Simulation summary

compound, symmetry, case, functional, volume [Å³/atom], measured
In2CdSiAs4, I-42m, -, PET-OMAD-S (machine-learned potential), 26.0, -
Sn5Ge2Si3, R3m, -, DFT (LDA), 27.3, -
BeGaAlTe4, I-4, +1.6% biaxial strain in the (001) plane, PBEsol+D3(BJ)-ATM+SOC, 27.3, -
B4 ZnO, -, -, r²SCAN+D4, 11.8, "volume 11.90 Å³/atom (293 K, diffraction)"